First-principles data

Ti [R-3m, no. 166], -1.6% uniaxial strain along [1-100] by DFT (PBEsol) -> volume 16.6 A^3/atom [lab value: unstrained Ti (P63/mmc): volume = 17.66 Å³/atom (diffraction)]
RbTlAu2I4 [I222, no. 23] by DFT-LDA -> theoretical Eg^dir 2.690 eV
ScCoF6 [R-3, no. 148] by PBEsol+SOC -> total magnetic moment per atom 0.50 μB per atom
Pu2Pt2Ga [P4/mbm, no. 127] by r2SCAN meta-GGA (remark: not the ground state) -> density of states within about 0.2 eV of the Fermi energy 1.185 states/eV per atom, near-EF spin polarization 48.54 %, maximum site-projected spin moment 4.706 μB